First-principles data

At the r²SCAN level, PdInSb (space group P42/mmc) shows a second-order elastic constant C11 of 114 GPa, a second-order elastic constant C12 of 71.6 GPa, a second-order elastic constant C13 of 75.5 GPa, a second-order elastic constant C33 of 126 GPa, a second-order elastic constant C44 of 22.0 GPa and a second-order elastic constant C66 of 29.7 GPa.

At the r²SCAN+rVV10 level, rhombohedral potassium zinc arsenide K4ZnAs2 (space group R-3m) shows a magnitude of the As quadrupole coupling constant of 45.9 MHz and a highest nuclear quadrupole resonance frequency of arsenic of 23.0 MHz.

At the r²SCAN level, Ta2NbRh (space group P4/mmm) shows a Ta 5d electron count per atom (filled states) of 3.8, an occupied Ta 5d band center relative to the Fermi level of -2.58 eV, a Nb 4d electron count per atom (filled states) of 4.4, an occupied Nb 4d band center relative to the Fermi level of -2.15 eV, a Rh 4d electron count per atom (filled states) of 8.2 and an occupied Rh 4d band center relative to the Fermi level of -3.50 eV.

At the r²SCAN+rVV10 level, orthorhombic cesium cerium cadmium selenide CsCeCdSe3 (space group Cmcm) shows a Cs 5p electron count per atom (filled states) of 6.0, a VBM-referenced center of mass of the occupied Cs 5p partial DOS of -9.06 eV, a Ce 5d electron count per atom (filled states) of 1.8, a Ce 4f electron count per atom (filled states) of 1.3, a VBM-referenced center of mass of the occupied Ce 4f partial DOS of -0.24 eV and a Cd 4d electron count per atom (filled states) of 10.

According to r²SCAN, tetragonal intermetallic ZrPtIn5 (space group P4/mmm) has a Zr 4d electron count per atom (filled states) of 3.2, an occupied Zr 4d band center relative to the Fermi level of -2.35 eV, a Pt 5d electron count per atom (filled states) of 9.0, an occupied Pt 5d band center relative to the Fermi level of -4.10 eV, an In 5s electron count per atom (filled states) of 1.1 and an occupied In 5s band center relative to the Fermi level of -6.34 eV.

According to r²SCAN, tetragonal intermetallic Sc2MgZr (space group P4mm) has a shortest Sc–Zr bond length of 3.14 Å, a shortest Mg–Zr bond length of 3.19 Å and a shortest Sc–Mg bond length of 3.21 Å.

According to r²SCAN, Mg5PdAu2 (space group Pbam) (remark: metallic, and in good metals electrons carry most of the heat) has a Pugh ratio (K/G) of 2.94, a compressional wave velocity of 3.88 km s⁻¹, a S-wave velocity VS of 1.88 km s⁻¹, a Debye-averaged speed of sound of 2.11 km s⁻¹, a θ_Debye of 240 K and a κ_min of 0.62 W/m·K.

According to r²SCAN, fcc copper has an atomic volume of 11.4 Å3/atom. Experimentally, it has a volume of 11.58 Å³/atom (diffraction).

According to r²SCAN, tetragonal lanthanum ruthenium silver nitride La2RuAgN (space group P4/mmm) has a Vzz(La) of -19.5 ×10²¹ V/m², an EFG asymmetry parameter η at the La site of 0.57, a magnitude of the La quadrupole coupling constant of 97.2 MHz, a highest nuclear quadrupole resonance frequency of lanthanum of 20.1 MHz, a Vzz(Ru) of -17.1 ×10²¹ V/m² and an EFG asymmetry parameter η at the Ru site of 0.00.

At the r²SCAN level, monoclinic magnesium platinum boride MgPt3B (space group C2) shows a product of resistivity and electron mean free path along the least favourable axis of 36.9 ×10⁻¹⁶ Ω m².

At the r²SCAN level, cubic calcium tantalum oxide Ca4Ta6O19 (space group I23) shows a VB1–VB2 splitting of 0.02 eV.

According to r²SCAN, orthorhombic intermetallic Sc3CuZn3 (space group Imm2) has a plasma energy ħω_p of 3.54 eV, an rms Fermi velocity ⟨v_F²⟩^(1/2) of 3.60 ×10⁵ m/s, a resistivity–mean free path product (ρλ) of 15.5 ×10⁻¹⁶ Ω m², a lowest Drude plasma frequency of 2.35 eV, an ωp,max of 4.63 eV and a resistivity–mean free path product along the best axis of 9.93 ×10⁻¹⁶ Ω m².

At the r²SCAN level, Sc2Ni2Sn (space group Immm) shows an average QTAIM atomic volume of Sc of 11.5 Å³, an average QTAIM atomic volume of Ni of 18.5 Å³ and an average QTAIM atomic volume of Sn of 25.5 Å³.

According to r²SCAN, orthorhombic intermetallic Ti2Bi (space group Cmcm) has an atomic volume of 19.6 Å3/atom.

According to HSE06, Sr2La3CoFe4O15 (space group R3m) has a calculated bandgap of 0.39 eV.

At the r²SCAN+rVV10 level, CeAgH2Br8 (space group P-1) shows a hole effective mass at 2° from the b axis of 1.3 m_e, a hole effective mass at 18° from [10−1] of 4.1 m_e and a hole effective mass at 18° from [101] of 24 m_e.

At the r²SCAN level, rhombohedral intermetallic MnFe6Co (space group R-3m) shows a mean net atomic charge of Mn from Bader analysis of 0.32 e, a mean net atomic charge of Fe from Bader analysis of -0.01 e and a mean net atomic charge of Co from Bader analysis of -0.28 e.

According to r²SCAN, LaPtGa4 (space group Cmcm) has a hyperbolic bandwidth of 0.00 eV and an average interband ε₂ between 800 and 2500 nm of 46.

At the r²SCAN level, BaPd6Al12 (space group R-3m) shows an imaginary part of the dielectric constant due to interband transitions at 0.5 eV of 69, an imaginary part of the dielectric constant due to interband transitions at 0.75 eV of 59, an imaginary part of the dielectric constant due to interband transitions at 1 eV of 42, an imaginary part of the dielectric constant due to interband transitions at 1.25 eV of 34, an imaginary part of the dielectric constant due to interband transitions at 1.5 eV of 33 and an imaginary part of the dielectric constant due to interband transitions at 2 eV of 25.

According to r²SCAN, orthorhombic intermetallic ScZr5In2 (space group Pbam) has a Sc 3d electron count per atom (filled states) of 1.8, an occupied Sc 3d band center relative to the Fermi level of -1.25 eV, a Zr 4d electron count per atom (filled states) of 3.1, an occupied Zr 4d band center relative to the Fermi level of -1.36 eV, an In 5s electron count per atom (filled states) of 1.1 and an occupied In 5s band center relative to the Fermi level of -6.24 eV.

According to r²SCAN, Hf4Ru5Al (space group P4/mmm) has a mean net atomic charge of Hf from Bader analysis of 1.58 e, a mean net atomic charge of Ru from Bader analysis of -1.61 e and a mean net atomic charge of Al from Bader analysis of 1.69 e.

At the r²SCAN level, rhombohedral SrIn2As2O7 (space group R32) shows an average QTAIM atomic volume of Sr of 18.7 Å³, an average QTAIM atomic volume of In of 15.3 Å³, an average QTAIM atomic volume of As of 21.3 Å³ and an average QTAIM atomic volume of O of 18.1 Å³.

At the r²SCAN+rVV10 level, Cs3Tl3CaCl8 (space group R-3m) shows a shortest Ca–Cl bond length of 2.76 Å, a shortest Tl–Cl bond length of 3.18 Å and a shortest Cs–Cl bond length of 3.39 Å.

At the r²SCAN level, Ti2TaMo (space group Immm) shows a second-order elastic constant C44 of 69.3 GPa, a second-order elastic constant C55 of 48.9 GPa and a second-order elastic constant C66 of 67.0 GPa.